First-principles data

tetragonal LaVO4 (I41/amd), Ir substituting for V, 1 in 6 | HSE06 hybrid DFT (remark: doubtful) | calculated largest energy gap near the Fermi level 1.977 eV; vs measured: undoped LaVO4 (monoclinic monazite, P21/c): band gap = 3.5 eV (powder)